Computed values

According to PET-OMAD-S (machine-learned potential), ordered Mg₀.₅Zn₀.₅Se (space group P3m1, No. 156) has a formation energy from the elements of -0.92 eV/atom. According to SCAN, Al₂Ba₃Si₂ (space group Immm, No. 71) has a mean density of states in a window of roughly ±0.2 eV centred on EF of 0.409 states/eV per atom. At the EAM (force field) level, L10 CuAu (space group P4/mmm, No. 123) (biaxial ε∥ = +1.5%, (001) plane) shows a volume per atom of 14.4 Å^3/atom. In experiments on unstrained CuAu (P4/mmm), the volume is 14.39 Å³/atom (diffraction). According to DFT (PBE), T2-Al₂MgC₂ (uniaxially strained by +2% along [112̄0], zero transverse strain) has an elastic strain energy of 4.476 meV per atom and a uniaxial stress σ (positive in tension) of 6.202 GPa. At the HSE06@PBE level, TaNaN₂ (space group R3̄m, No. 166) (biaxial ε∥ = -1.6%, (112̄0) plane) shows a calculated min. direct gap of 3.017 eV. At the PET-OMAD-S (machine-learned potential) level, InLiO₂ (space group I4₁/amd, No. 141) (biaxial ε∥ = +1%, (001) plane) shows a volume per atom of 11.0 Å^3/atom. According to DFT (PBEsol), ScAgO₂ (space group P6₃/mmc, No. 194) (in the AgGaO₂ lattice) has an average nearest-neighbor distance of 2.021 Å and an avg. NN distance at the Sc site (6 neighbors) of 2.032 Å. At the DFT (r2SCAN) level, ZnCsCl₃ (space group Pm3̄m, No. 221) shows a D_calc of 4.021 g cm⁻³, an average nearest-neighbor distance of 2.713 Å, a unit cell dimension a of 5.011 Å and an avg. NN distance at the Zn site (6 neighbors) of 2.505 Å. At the DFT (PBEsol) level, CuAlTe2 (space group R-3m) (remark: doubtful: the gap is so narrow that the bands may be crossed or inverted) shows a calculated E_gap of 0.12 eV. In experiments on CuAlTe2 (I-42d), the band gap is 2.06 eV (approximate). According to DFT (PBEsol), Mg₂Si (space group Fm3̄m, No. 225) (uniaxial strain ε = -0.75% along [110]) has a D_calc of 2.027 g cm⁻³, an average nearest-neighbor distance of 2.726 Å, a shortest Mg–X distance (X in the first shell) of 2.726 Å, a maximum first-shell Mg–neighbour separation r_max of 2.739 Å and a mean transverse normal strain of 0.134 %. When unstrained Mg2Si (fluorite, Fm-3m) is measured, the density is 1.94 g/cm³ (293 K). According to DFT (PBEsol), Sc2InN3 (space group I4/mmm) has a volume per atom of 11.7 Å^3/atom. According to DFT (PBEsol), InGaP2 (space group R-3m) has a volume per atom of 18.4 Å^3/atom. At the DFT (r2SCAN) level, CaSiF₆ (space group Fm3̄m, No. 225) shows a calculated min. direct gap of 8.301 eV. According to DFT (PBEsol), Rb2NiF6 (space group Fm-3m) (remark: without LO-TO splitting) has a highest-frequency Γ mode without LO–TO splitting of 635 cm⁻¹. At the GFN1-xTB (tight binding) level, alpha-Ti (space group P63/mmc) (remark: without LO-TO splitting) shows a highest-frequency Γ mode without LO–TO splitting of 307 cm⁻¹. According to PET-OMAD-S (machine-learned potential), K₄Cl₃F (space group Pm3̄m, No. 221) has a volume per atom of 28.2 Å^3/atom. At the DFT (PBEsol) level, calcite-type GaBO₃ shows a lowest zone-center optical phonon frequency (negative if imaginary) of 214.7 cm⁻¹, a direction-averaged lattice contribution to the thermal conductivity at room temperature of 16.26 W/m-K, a κL (⊥ c, 300 K) of 15.99 W/m-K, a phonon thermal conductivity along the c-axis at room temperature of 16.80 W/m-K and an isotopically pure lattice thermal conductivity κ_pure at room temperature, averaged over x, y and z of 16.52 W/m-K. According to DFT (PBE), rock-salt BaO (space group Fm-3m) has a calculated min. direct gap of 2.096 eV. When it is measured, the smallest direct gap is 3.98 eV (NaCl type, single crystal, 2 K, direct gap at X point). According to DFT (PBEsol), Al₂InPAs₂ (space group I4̄m2, No. 119) (biaxial ε∥ = +1.5%, (001) plane) has a hole conductivity effective mass (directional harmonic mean) of 0.200 m0, an elastic strain energy of 3.164 meV per atom and an average in-plane stress (σxx + σyy)/2 (tensile > 0) of 1.421 GPa. According to DFT (PBE), sphalerite-type CdTe has a calculated E_gap of 0.58 eV. As measured, it has a band gap of 1.5 eV (sphalerite, at Γ). At the PET-OMat-S (machine-learned potential) level, In₃P₂As (space group I4̄m2, No. 119) shows a volume per atom of 27.5 Å^3/atom. According to rigid-ion Morse (force field), zinc-blende ZnO has a volume per atom of 11.7 Å^3/atom. In the lab, ZnO (P63mc) shows a volume of 11.90 Å³/atom (298 K, diffraction). At the non-SCC DFTB (tight binding) level, β-cristobalite SiO2 (space group I-42d) (+3% biaxial strain in the (001) plane, other dimensions held) shows an elastic strain energy of 3.893 meV per atom and an average in-plane stress (σxx + σyy)/2 (tensile > 0) of 1.445 GPa. According to PBEsol+D3(BJ), 2H-SiC (biaxial ε∥ = +1%, (0001) plane) has a volume per atom of 10.5 Å^3/atom. In experiments on unstrained SiC (P63mc), the volume is 10.34 Å³/atom (diffraction).